Simulation summary

Task: estimate the rVV10 result for HgSnSeTe in Pm (ε_biax = +1.6% in the (100) plane).
Answer: unit-cell parameter a 4.265 Å, lattice constant b 4.399 Å, c-axis length 12.73 Å, crystallographic density Dx 7.311 g cm⁻³, mean distance to the closest neighbouring atom 2.943 Å and shortest Te–neighbor distance in the first coordination shell 3.028 Å

Task: estimate the GGA-PBEsol result for Pd2BaPAs in P4/mmm.
Answer: unit-cell parameter a 4.265 Å, c-axis length 11.43 Å, crystallographic density Dx 7.285 g cm⁻³, mean distance to the closest neighbouring atom 2.658 Å, shortest As–neighbor distance in the first coordination shell 2.531 Å and maximum distance from As to its first-shell neighbors 2.726 Å

Task: estimate the GGA-PBE result for SnGe2Se3 in Cm (+1.6% biaxial strain in the (001) plane).
Answer: unit-cell parameter a 18.34 Å, lattice constant b 4.131 Å, c-axis length 4.174 Å, crystallographic density Dx 5.366 g cm⁻³, mean distance to the closest neighbouring atom 2.688 Å and shortest Se–neighbor distance in the first coordination shell 2.607 Å

Q: What does GGA-PBE give for Al6CoRh3Ru2 in Pmmm (under uniaxial strain of -1% in the [001] direction)?
A: The unit-cell parameter a is 3.008 Å, the lattice constant b is 4.209 Å, the c-axis length is 12.48 Å, the crystallographic density Dx is 7.692 g cm⁻³, the mean distance to the closest neighbouring atom is 2.548 Å and the shortest Rh–neighbor distance in the first coordination shell is 2.506 Å.

Q: What does GGA-PBEsol give for In2LaN3 in P-3m1?
A: The unit-cell parameter a is 3.478 Å, the c-axis length is 8.163 Å, the crystallographic density Dx is 7.974 g cm⁻³ and the mean distance to the closest neighbouring atom is 2.407 Å.

Q: What does GGA-PBE give for Ti2AlLiO6 in Pmm2 (at p = 3 GPa)?
A: The unit-cell parameter a is 3.174 Å, the lattice constant b is 8.343 Å, the c-axis length is 4.520 Å, the crystallographic density Dx is 3.130 g cm⁻³, the mean distance to the closest neighbouring atom is 1.800 Å and the shortest Ti–neighbor distance in the first coordination shell is 1.687 Å.

Q: What does GGA-PBEsol give for Al8NAs4Sb3 in P3m1 (at p = 1.5 GPa)?
A: The unit-cell parameter a is 4.004 Å, the c-axis length is 26.49 Å, the crystallographic density Dx is 4.041 g cm⁻³, the mean distance to the closest neighbouring atom is 2.395 Å, the shortest Al–neighbor distance in the first coordination shell is 1.851 Å and the maximum distance from Al to its first-shell neighbors is 2.656 Å.

Task: estimate the GGA-PBE result for NiPtCo2Fe2 in Amm2 (ε_biax = +2% in the (001) plane).
Answer: unit-cell parameter a 2.945 Å, lattice constant b 5.765 Å, c-axis length 17.36 Å, crystallographic density Dx 10.90 g cm⁻³, mean distance to the closest neighbouring atom 2.463 Å and shortest Pt–neighbor distance in the first coordination shell 2.647 Å

Task: estimate the GGA-PBEsol result for Nb4AsP3 in C2 (-0.8% biaxial strain in the (001) plane).
Answer: unit-cell parameter a 4.700 Å, lattice constant b 11.27 Å, c-axis length 4.753 Å, crystallographic density Dx 7.119 g cm⁻³, mean distance to the closest neighbouring atom 2.510 Å and shortest As–neighbor distance in the first coordination shell 2.538 Å

Task: estimate the r²SCAN result for TiTaWVC2 in Pm (+0.75% uniaxial strain along [100]).
Answer: unit-cell parameter a 5.247 Å, lattice constant b 3.021 Å, c-axis length 9.494 Å, crystallographic density Dx 10.76 g cm⁻³, mean distance to the closest neighbouring atom 2.101 Å and shortest V–neighbor distance in the first coordination shell 2.065 Å

Task: estimate the GGA-PBEsol result for Pb3S2Se in P-3m1 (under uniaxial strain of +1.5% in the [11-20] direction).
Answer: unit-cell parameter a 4.224 Å, c-axis length 20.56 Å, crystallographic density Dx 7.923 g cm⁻³, mean distance to the closest neighbouring atom 2.973 Å, shortest Pb–neighbor distance in the first coordination shell 2.950 Å and maximum distance from Pb to its first-shell neighbors 3.044 Å

Q: What does rev-vdW-DF2 give for ordered WSe1.5Te0.5 in P3m1?
A: The unit-cell parameter a is 3.359 Å, the c-axis length is 13.35 Å, the crystallographic density Dx is 9.322 g cm⁻³, the mean distance to the closest neighbouring atom is 2.581 Å, the shortest Te–neighbor distance in the first coordination shell is 2.719 Å and the maximum distance from Te to its first-shell neighbors is 2.719 Å.

Task: estimate the GGA-PBE result for VNb3N4 in P-6m2.
Answer: unit-cell parameter a 2.917 Å, c-axis length 11.29 Å, crystallographic density Dx 7.698 g cm⁻³ and mean distance to the closest neighbouring atom 2.185 Å

When Co21B6Sb2 (Fm-3m) is measured, a = 10.594 Å (diffraction).
Task: estimate the GGA-PBE result for Co21B6Sb2 in Fm-3m.
Answer: unit-cell parameter a 10.54 Å

Q: What does rev-vdW-DF2 give for Ge2SSe in Pmc21?
A: The unit-cell parameter a is 3.786 Å, the lattice constant b is 4.352 Å, the c-axis length is 10.78 Å, the crystallographic density Dx is 4.794 g cm⁻³, the mean distance to the closest neighbouring atom is 2.487 Å and the shortest S–neighbor distance in the first coordination shell is 2.435 Å.

Task: estimate the GGA-PBEsol result for an atomically thin sheet of NaSbSeTe (uniaxial Δa/a0 = +1.2%, with a the shortest lattice vector).
Answer: unit-cell parameter a 4.278 Å, lattice constant b 4.237 Å, mean distance to the closest neighbouring atom 2.752 Å, thickness t measured between outermost atomic centres 9.524 Å, shortest Na–neighbor distance in the first coordination shell 3.010 Å and maximum distance from Na to its first-shell neighbors 3.271 Å

Q: What does PBE+U give for Cs2Ni4O7 in P-31m?
A: The unit-cell parameter a is 5.421 Å and the c-axis length is 6.967 Å.

Q: What does GGA-PBEsol give for Cs3BrI2 in C2/m (at p = 1.5 GPa)?
A: The unit-cell parameter a is 18.25 Å, the lattice constant b is 6.082 Å, the c-axis length is 10.54 Å, the crystallographic density Dx is 5.090 g cm⁻³, the mean distance to the closest neighbouring atom is 3.668 Å and the shortest Br–neighbor distance in the first coordination shell is 3.620 Å.

Task: estimate the PBE+U result for Ni2Li5O2F5 in I4/mmm.
Answer: unit-cell parameter a 2.923 Å and c-axis length 28.72 Å

Experiment gives CdTe (cubic, F-43m) a density of 5.86 g/cm³.
Q: What does GGA-PBEsol give for NaCl-type CdTe?
A: The unit-cell parameter a is 6.003 Å, the crystallographic density Dx is 7.369 g cm⁻³ and the mean distance to the closest neighbouring atom is 3.002 Å.

Q: What does PBE+U give for Fe3Rb2GeF12 in C2/m?
A: The unit-cell parameter a is 12.76 Å, the lattice constant b is 7.386 Å, the c-axis length is 7.621 Å and the cell angle beta (conventional cell) is 123.9 °.

When unstrained HfO2 (tetragonal, P42/nmc) is measured, the density is 10.01 g/cm³ (high-temperature phase).
Task: estimate the GGA-PBEsol result for rutile HfO2 (under uniaxial strain of +3% in the [110] direction).
Answer: unit-cell parameter a 4.888 Å, c-axis length 3.169 Å, crystallographic density Dx 9.237 g cm⁻³, mean distance to the closest neighbouring atom 2.078 Å, shortest Hf–neighbor distance in the first coordination shell 2.068 Å and maximum distance from Hf to its first-shell neighbors 2.134 Å

Task: estimate the GGA-PBEsol result for Ta3HfO8 in Pmmm (under uniaxial strain of -3% in the [010] direction).
Answer: unit-cell parameter a 3.042 Å, lattice constant b 6.688 Å, c-axis length 6.919 Å, crystallographic density Dx 10.02 g cm⁻³, mean distance to the closest neighbouring atom 2.007 Å and shortest O–neighbor distance in the first coordination shell 1.971 Å

Q: What does GGA-PBE give for an atomically thin sheet of ReMoS4?
A: The unit-cell parameter a is 3.136 Å, the lattice constant b is 5.558 Å, the mean distance to the closest neighbouring atom is 2.396 Å, the thickness t measured between outermost atomic centres is 3.277 Å, the shortest Mo–neighbor distance in the first coordination shell is 2.408 Å and the maximum distance from Mo to its first-shell neighbors is 2.466 Å.